{"formula": "MgTi2Pd4Zn", "sg": "R-3m", "case": "neutral zinc vacancy defect, 32-atom cell, chemical potentials of the pure elements", "xc": "N12", "remark": "doubtful: it includes the strain energy of another functional's geometry", "formation energy E_f [eV]": 2.25}
{"formula": "BaMnS2O8", "sg": "R-3", "case": "neutral O vacancy (3-fold site), 36-atom cell", "xc": "r2SCAN", "calculated widest band gap in the vicinity of the Fermi level [eV]": 3.598, "calculated occupied-unoccupied gap [eV]": 3.598}
{"formula": "ZrTi2In5", "sg": "I4/mmm", "case": "neutral zirconium antisite on the indium site (next to 6 In, 4 Ti and 2 Zr), 32-atom host supercell", "xc": "r2SCAN", "mean outward NN displacement Δr around the defect [Å]": -0.015, "maximum displacement of a host atom from its unrelaxed position [Å]": 0.057}
{"formula": "YScIn2N4", "sg": "P4mm", "xc": "PET-MAD-S 1.6+D3(BJ) (machine-learned potential)", "lowest optical-branch frequency at the BZ center (negative for an imaginary mode) [cm-1]": 109.2}
{"formula": "VW3CN3", "sg": "P3m1", "case": "neutral native nitrogen interstitial, 32-atom cell, chemical potentials of the pure elements", "xc": "HSE06", "remark": "doubtful: it includes the strain energy of another functional's geometry", "formation energy E_f [eV]": 2.98}
{"formula": "La2AuGe", "sg": "P4/mmm", "case": "neutral germanium vacancy defect, 32-atom cell, chemical potentials of the pure elements", "xc": "r2SCAN", "remark": "doubtful: it includes the strain energy of another functional's geometry", "formation energy E_f [eV]": 0.95}
{"formula": "YAlSi2(10-11) surface", "sg": "P-3m1", "case": "film 10.1 angstroms in thickness", "xc": "HSE06", "calculated E_g [eV]": 0.00}
{"formula": "LaAgOSe", "sg": "P4/nmm", "xc": "r2SCAN", "unit-cell parameter a [Å]": 4.129, "c-axis lattice parameter [Å]": 9.417, "experiment": "a = 4.125, c = 9.3 Å"}
{"formula": "baddeleyite-type TaNO", "xc": "r2SCAN", "ΔE_f [eV per atom]": -2.18}
{"formula": "karrooite (magnesium dititanate)", "case": "substitutional tantalum impurity at the magnesium site, substitution level 1/6", "xc": "r2SCAN", "energy of substitution [eV]": 1.68}
{"formula": "V2Cr3MoMn6", "sg": "I4mm", "xc": "SevenNet-l3i5 (machine-learned potential)", "VRH shear modulus G [GPa]": 79.86, "E_Hill [GPa]": 219.0, "ω_max(Γ) of the simulation cell [cm-1]": 323.4, "mixing enthalpy with respect to P4/mmm VCr2Mn3 and P4/mmm VMo2Mn3 [meV atom⁻¹]": -40.98, "Voigt-Reuss-Hill Poisson ratio ν_VRH": 0.371, "isotropic aggregate V_P [km s⁻¹]": 7.008}
{"formula": "BaSrAgBi", "sg": "F-43m", "case": "(110) surface, 5.7 Å film", "xc": "PET-OMat-S (machine-learned potential)", "surface formation energy [J m-2]": 0.39}
{"formula": "BaFeRhAs2(100) surface", "sg": "I-4m2", "case": "film 4.0 angstroms in thickness", "xc": "WC", "net magnetization [μB per atom]": 0.48}
{"formula": "Tl3In3Ga2C6", "sg": "Pm", "xc": "r2SCAN", "cell volume per atom [Å³/atom]": 17.1}
{"formula": "TaW3Se8", "sg": "Imm2", "case": "neutral tungsten antisite on the selenium site (site 1 of 4), 24-atom host supercell", "xc": "rVV10", "electronic DOS in a window of about ±0.4 eV centered on the Fermi energy [states/eV per atom]": 0.131}
{"formula": "MgCu6O8", "sg": "Fm-3m", "case": "neutral oxygen vacancy defect, 30-atom host supercell", "xc": "r2SCAN", "electronic DOS in a window of about ±0.4 eV centered on the Fermi energy [states/eV per atom]": 0.458}
{"formula": "YMnAl3", "sg": "Pm-3m", "xc": "WC", "electronic DOS in a window of about ±0.4 eV centered on the Fermi energy [states/eV per atom]": 0.389}
{"formula": "Y2TeSe", "sg": "P4mm", "case": "(110) surface, 14.5 Å film", "xc": "PBEsol", "surface formation energy [J m-2]": 0.48}
{"formula": "Al2PAs", "sg": "Pca21", "case": "neutral aluminum vacancy defect (next to 3 As and 1 P), 32-atom host supercell", "xc": "PBEsol", "calculated widest band gap in the vicinity of the Fermi level [eV]": 0.506, "calculated occupied-unoccupied gap [eV]": 0.000}
{"formula": "CaAgRhH6", "sg": "F-43m", "xc": "evGW0@r2SCAN", "calculated widest band gap in the vicinity of the Fermi level [eV]": 3.976, "calculated occupied-unoccupied gap [eV]": 3.976}
{"formula": "Ti3Mo2", "sg": "R-3m", "xc": "HSE12s", "electronic DOS in a window of about ±0.2 eV centered on the Fermi energy [states/eV per atom]": 0.827}
{"formula": "LaAu4AgGa2", "sg": "R-3m", "case": "neutral La interstitial, 32-atom cell", "xc": "r2SCAN+D3(BJ)", "electronic DOS in a window of about ±0.4 eV centered on the Fermi energy [states/eV per atom]": 0.382}
{"formula": "Ti2Sn", "sg": "P63/mmc", "case": "Pd substituting for Sn, 25% Pd", "xc": "HSE12", "electronic DOS in a window of about ±0.4 eV centered on the Fermi energy [states/eV per atom]": 0.698}
{"formula": "Hf3AlN", "sg": "Cmcm", "case": "Ca substituting for Hf (14-fold site), 16.7% Ca", "xc": "LDA", "electronic DOS in a window of about ±0.4 eV centered on the Fermi energy [states/eV per atom]": 0.572}
{"formula": "InGa5TeSe5", "case": "neutral gallium vacancy defect (site 4 of 5) in a sheet, 36-atom host supercell", "xc": "LDA", "net spin magnetic moment per cell [μ_B]": 1, "largest local magnetic moment (spin contribution) [μ_B]": 0.261}
{"formula": "BaYIn2", "sg": "P4/mmm", "case": "substitutional lanthanum impurity at the barium site, substitution level 1/8", "xc": "r2SCAN+SOC", "electronic DOS in a window of about ±0.4 eV centered on the Fermi energy [states/eV per atom]": 0.617}
{"formula": "Cs2RhF4Cl2(100) surface", "sg": "I4/mmm", "case": "film 13.8 angstroms in thickness", "xc": "HSE03", "VBM depth below vacuum [eV]": 7.38}
{"formula": "LaZrAs", "sg": "P4/nmm", "case": "neutral zirconium vacancy defect, 24-atom host supercell", "xc": "r2SCAN", "electronic DOS in a window of about ±0.4 eV centered on the Fermi energy [states/eV per atom]": 0.923}
{"formula": "MgPdNiO4", "sg": "Imma", "case": "substitutional iridium impurity at the palladium site, substitution level 1/4", "xc": "r2SCAN+rVV10", "electronic DOS in a window of about ±0.4 eV centered on the Fermi energy [states/eV per atom]": 0.206, "spin polarisation near the Fermi level [%]": 47.48, "net spin magnetic moment per cell [μ_B]": 6.88, "largest local magnetic moment (spin contribution) [μ_B]": 1.606}
{"formula": "In2Ga4Te5Se", "sg": "Cm", "xc": "HSE06+D3(BJ)", "conduction-band effective mass [m_0]": 0.20}
{"formula": "Sr2ZnGe2OS6", "sg": "P-421m", "xc": "HSE06", "VRH shear modulus G [GPa]": 23.80, "E_Hill [GPa]": 61.02, "elastic stiffness c11 [GPa]": 84.95, "elastic stiffness c12 [GPa]": 35.74, "elastic stiffness c13 [GPa]": 24.35, "elastic stiffness c33 [GPa]": 81.83}
{"formula": "Pu2SOF2", "sg": "P-4m2", "xc": "r2SCAN", "net magnetization [μB per atom]": 1.67}